{"compound": "ZnWO4", "space_group": "P2/c", "system": "(010) surface, 17.5 Å film", "method": "vdW-DF-cx", "conduction band minimum below the vacuum level [eV]": 4.3}
{"compound": "N4 Na1 Sc1 Zn4", "space_group": "P2/m, #10", "method": "PBE+U", "calculated minimum vertical band gap [eV]": 1.392}
{"compound": "P2 W1(010) surface", "space_group": "Cmc21, #36", "system": "film thickness 11.2 Å", "method": "PET-MAD-S 1.6 (machine-learned potential)", "γ_surf [J/m²]": 1.4}
{"compound": "Mo1 Nb1 S2 Se2", "space_group": "P3m1, #156", "system": "neutral Se-on-Mo antisite defect (Se_{Mo}), relative to the pure elements, supercell of 24 atoms", "method": "PBE+D3(BJ)", "defect formation enthalpy ΔHf [eV]": 5.0}
{"compound": "La1 Te1", "system": "(001)-oriented film, thickness of about 10 Å, with substitution of the outermost La by Ce", "method": "WC", "magnetic moment [Bohr magnetons per atom]": 0.0}
{"compound": "ordered Mg0.25Cd0.5Zn0.25S", "space_group": "P3m1, #156", "system": "neutral Cd vacancy (V_{Cd}) (site 1 of 2), 32-atom simulation cell", "method": "r²SCAN", "calculated largest gap near EF [eV]": 2.131, "calculated E_LUMO − E_HOMO [eV]": 0.000}
{"compound": "ordered Sc0.5Al0.5N", "space_group": "P3m1, #156", "system": "Si-for-N substitution (Si_{N}) (next to 3 Al and 1 Sc), 1 of 18 replaced", "method": "GGA-PBEsol", "total spin moment ms of the cell [Bohr magnetons]": 1, "largest local spin magnetic moment μ_spin [Bohr magnetons]": 0.201}
{"compound": "Co1 Fe1 Ni1 Pt1", "space_group": "P4mm, #99", "method": "LDA", "elastic Debye temperature θD [K]": 440.2}
{"compound": "ordered InP0.75As0.25", "space_group": "I212121, #24", "method": "GGA-PBE", "formation enthalpy [eV per atom]": -0.2}
{"compound": "Ge1 Sc2 Se2 Te2(010) surface", "space_group": "Imm2, #44", "system": "film thickness 8.6 Å", "method": "GGA-PBEsol", "valence band maximum below the vacuum level [eV]": 4.8}
{"compound": "In2Ga3Al2As7", "space_group": "P1", "system": "neutral As vacancy (next to 2 Ga and 2 In), 28-atom cell, from the pure elements", "method": "SevenNet-l3i5 (machine-learned potential)", "defect formation enthalpy ΔHf [eV]": 2.0}
{"compound": "HfZrN2", "space_group": "P4/mmm", "method": "GGA-PBE", "formation enthalpy [eV per atom]": -1.8}
{"compound": "ordered W1.5Mo1.5BP", "space_group": "Amm2, #38", "method": "GGA-PBE", "formation enthalpy [eV per atom]": -0.2}
{"compound": "ordered W0.5Mo0.5Se0.75Te1.25", "space_group": "P3m1, #156", "system": "vanadium-for-W substitution (next to 6 Se), with 16.7% vanadium", "method": "rev-vdW-DF2", "unit cell dimension a [angstrom]": 3.452, "lattice parameter c [angstrom]": 27.15, "mean distance between the dopant and its 6 nearest neighbours [angstrom]": 2.529, "relative variation of the volume per atom [%]": -0.683}
{"compound": "ordered Al0.5In0.5GaS3", "space_group": "R3, #146", "method": "GGA-PBE", "remark": "doubtful: it includes the strain energy of another functional's geometry", "alloy formation enthalpy from the R3c parent compounds InGaS3 and AlGaS3 [meV per atom]": 1.661}
{"compound": "B2 N1 P1", "space_group": "P3m1, #156", "method": "r2SCAN+SOC", "mean atomic volume [Å3/atom]": 9}
{"compound": "ordered ZnS0.8Se0.2", "space_group": "R3m, #160", "method": "Stillinger-Weber (force field)", "elastic constant C44 [GPa]": 25.41}
{"compound": "Al3 Ir1(11-20) surface", "space_group": "R-3m, #166", "system": "film thickness 7.2 Å", "method": "GGA-PBEsol", "γ_surf [J/m²]": 1.7}
{"compound": "half-Heusler ZrPtSn(110) surface", "system": "film thickness 9.1 Å", "method": "r²SCAN", "⟨dNN⟩ [angstrom]": 2.677, "distance between the top and bottom atomic planes of the slab [angstrom]": 7.172, "minimum interatomic distance [angstrom]": 2.589}
{"compound": "Cu(111) surface", "system": "film thickness 10.3 Å", "method": "GGA-PBEsol", "work function Φ [eV]": 5.0, "measured": "work function = 4.86 eV (single crystal, (111) face, photoelectric)"}
{"compound": "Au5 In1 Sn6", "space_group": "C2/m, #12", "method": "GGA-PBE", "formation enthalpy [eV per atom]": -0.1}
{"compound": "O5 Ta2(010) surface", "space_group": "Pmmn, #59", "system": "film thickness 19.5 Å", "method": "AM05", "calculated minimum vertical band gap [eV]": 1.889, "measured": "bulk O5 Ta2 (Amm2): band gap = 4.0 eV (powder, diffuse reflectance)"}
{"compound": "Al1 As2 Ga2 P1(11-20) surface", "space_group": "P3m1, #156", "system": "film thickness 5.9 Å", "method": "LDA", "valence band maximum below the vacuum level [eV]": 5.3}
{"compound": "As1 Nb1 P1 V1", "space_group": "Imm2, #44", "method": "SevenNet-0 (machine-learned potential)", "formation enthalpy [eV per atom]": -0.7}
{"compound": "β-tin Si", "space_group": "I41/amd", "system": "(110) surface, 10.2 Å film", "method": "GGA-PBE", "γ_surf [J/m²]": 1.1, "measured": "Si (Fd-3m): surface energy = 1.81 J/m² (single crystal, (110) face, double cantilever beam)"}
{"compound": "Ag1 H1", "space_group": "P3m1, #156", "system": "neutral Ag vacancy (V_{Ag}), 36-atom simulation cell", "method": "PBE+D4", "calculated largest gap near EF [eV]": 1.024, "calculated E_LUMO − E_HOMO [eV]": 0.000}
{"compound": "TiTaNbC3", "space_group": "P3m1", "system": "neutral Ti vacancy, 24-atom cell", "method": "GGA-PBE", "electronic density of states near the Fermi level (within about 0.4 eV) [states/eV per atom]": 0.273}
{"compound": "Pb1 Sr1", "space_group": "Cmcm, #63", "method": "GGA-PBE", "unit cell dimension a [angstrom]": 5.124, "b [angstrom]": 12.41, "lattice parameter c [angstrom]": 4.713, "crystallographic density Dx [g cm⁻³]": 6.535, "⟨dNN⟩ [angstrom]": 3.328, "minimum interatomic distance [angstrom]": 3.156, "measured": "a = 5.018, b = 12.23, c = 4.648 Å (diffraction, on the paper's own axes)"}
{"compound": "As1 Ca6 N1 Sb2", "space_group": "Fm-3m, #225", "method": "GGA-PBE", "remark": "doubtful: the cell and its end members may not have kept one structure", "alloy formation enthalpy from the Pm-3m parent compounds Ca3NSb and Ca3AsSb [meV per atom]": -10.10}
{"compound": "hafnon (HfSiO4)", "system": "(110) face, film thickness 7.0 Å", "method": "GGA-PBE", "calculated minimum vertical band gap [eV]": 4.260}
{"compound": "wurtzite ZnO", "space_group": "P63mc", "system": "(10-10) surface, 5.6 Å film", "method": "GGA-PBE", "remark": "doubtful: it includes the strain energy of another functional's geometry", "γ_surf [J/m²]": 0.8}
{"compound": "Cr1 Mo1 N5 Nb3", "space_group": "P3m1, #156", "system": "S-for-N substitution (S_{N}) (site 3 of 5), with 20% sulfur", "method": "GGA-PBE", "electronic density of states near the Fermi level (within about 0.4 eV) [states/eV per atom]": 0.573}